Simulation summary

Sn4Si4C5Ge3 [P1], neutral Si-on-C antisite (site 3 of 5), 32-atom cell, from the pure elements / HSE (remark: doubtful: it includes the strain energy of another functional's geometry) / energy of formation: -0.78 eV
Mg2Pd3Zn4 [C2/m] / GGA-PBEsol / lowest optical phonon frequency at Γ (imaginary shown as negative): 79.20 1/cm
gamma-Ag3SI / r²SCAN / lattice constant a: 6.919 Å / lattice parameter c: 8.547 Å; vs experiment: a = 6.883, c = 8.43 Å (diffraction)
KNa2Sb, (110) film, about 8 Å thick, with Ag for the outermost Na / HSE / work function φ: 3.61 eV
Co2Zn2Ga [P4/mbm], (1 0 0) surface, 5.9 Å thick film / HISS / theoretical E_g: 0.00 eV
Hf2Fe3Sn [P6_3/mmc], neutral Fe(Sn), 36-atom supercell, elemental reference states / PET-OMat-S (machine-learned potential) / energy of formation: 0.22 eV
SnGeSi2O8 [Pm], N(O) (site 2 of 8), with 12.5% nitrogen / r²SCAN / lattice constant a: 4.399 Å / cell parameter along the b axis: 2.884 Å / lattice parameter c: 8.876 Å / average bond length at the dopant site (3 nearest neighbors): 1.860 Å / ΔV/V (per-atom volumes): 1.901 %
Au6AgSn8 [R-3], (11-20) surface, 8.1 Å thick film / N12 / work function φ: 3.92 eV
Si15C [Cmm2], neutral Vac(Si) (site 5 of 7), Si-rich environment, 32 atoms per supercell / r²SCAN (remark: doubtful: a label or description may not fit the structure that was computed) / energy of formation: 3.28 eV
Sr2MgZn [P4/mmm] / GGA-PBEsol / mean atomic volume: 31.4 A^3/atom
MoPt2Ag [P4/mmm], neutral Pt(Mo), simulation box of 32 atoms / GGA-PBEsol / density of states within about 0.4 eV of the Fermi energy: 0.583 states/eV per atom
Hf6Ta2Si2GeC [C2] / r²SCAN / B_0: 170 GPa
Ba3Mg2Zn [P4/mmm], Cd(Zn), 1 out of 4 / optB88-vdW / density of states within about 0.4 eV of the Fermi energy: 0.955 states/eV per atom
Mg3Y3PtPd2 [P-62m], (10-10) surface, 12.6 Å thick film / WC / work function φ: 2.54 eV
Ir3Rh [Pm-3m], (1 1 1) surface, 8.8 Å thick film / r²SCAN+SOC (remark: doubtful: it includes the strain energy of another functional's geometry) / surface energy: 2.41 J m⁻²
ordered Sc2Se1.5S1.5 [C2/m] / r²SCAN+D3(BJ) / mean atomic volume: 22.5 A^3/atom
Ca3STe2 [P-3m1] / SCAN+rVV10 / theoretical direct band gap: 2.740 eV
IrRh5S8 [I-4m2] / GGA-PBEsol / theoretical energy gap between occupied and unoccupied states: 0.000 eV
W2Co3Pt4 [C2/m], (1 0 0) surface, 12.1 Å thick film / vdW-DF2 / work function φ: 4.71 eV
SrZn2AlSi [I4mm], (1 0 0) surface, 10.6 Å thick film / HSE (remark: doubtful: it includes the strain energy of another functional's geometry) / surface energy: 0.93 J m⁻²
Ca4AuAg2In [R-3m], Ga(Au), 1 out of 4 / r²SCAN+SOC / density of states within about 0.4 eV of the Fermi energy: 0.554 states/eV per atom
Mg2Zr4In9Pb [Cm], dopants close together / optB88-vdW (remark: doubtful: it includes the strain energy of another functional's geometry) / E(pair) − E(isolated defects): -0.042 eV
Ti8Si [I4/mmm], (1 0 0) surface, 4.3 Å thick film / N12 / density of states within about 0.2 eV of the Fermi energy: 1.520 states/eV per atom
Ti2NbRu3 [P4/mmm], (1 1 0) surface, 8.7 Å thick film / r²SCAN / surface energy: 2.51 J m⁻²